First-principles data

compound	symmetry	system	method	remark	result	measured
ScNb11N20	Pm, #6	-	r2SCAN meta-GGA	-	magnetic moment 0.0 μ_B/atom	-
rubidium tantalate (RbTaO3)	P63/mmc, #194	-	HSE06 hybrid DFT	-	calculated min. direct gap 3.75 eV	-
Sr7Cu16MnO24	P1, #1	-	r2SCAN+U	the magnetic order is undecided	magnetic moment 0.1 μ_B/atom	-
ordered In0.3Al0.7Sb	C222, #21	-	r2SCAN+rVV10	-	E-modulus 74 GPa	-
(1 1 -2) GdBi8Ge7SbTe19 surface	Cm, #8	-	r2SCAN+rVV10	-	γ_surf 0.4 J/m2	-
SnS	Pnma	-	HSE06+D3	-	V/N 23 Å3/atom	volume 24.31 Å³/atom (diffraction)
tricalcium tungstate (Ca3WO6)	R3, #146	-	r2SCAN+U, of the electrons alone, at long wavelengths	-	refractive index (RI) 1.960; birefringence 0.024	-
ordered Sn0.025Ge0.625Si0.35	P-4, #81	-	r2SCAN meta-GGA	-	bulk elastic modulus 79 GPa	-
tricobalt boride (Co3B)	I4/mcm, #140	-	r2SCAN meta-GGA	-	largest site-resolved magnetic moment 2.05 μB; J_s 1.38 T; magnitude of the spin polarization at the Fermi level 51 %; energy change from FM to the most stable non-FM ordering 31 meV per magnetic atom	Co3B (Pnma): ordered moment 1.116 μB (for Co, saturation magnetization), saturation moment per atom 0.84 μB (printed per 3d atom)
Sr2MgTeO6	C2/m, #12	ion: Mn2+	a hybrid's calculation of manganese's light (HSE06 ΔSCF on r2SCAN+U's structure, scaled to measurement)	-	E_em(Mn²⁺) 2.09 eV	-
NaSb(PO4)2	C2/m, #12	-	r2SCAN meta-GGA	-	bulk elastic modulus 41 GPa	-
(0 0 1) NiTe3 surface	Pnnm, #58	spin-unpolarized	r2SCAN+rVV10	-	γ_surf 0.4 J/m2	-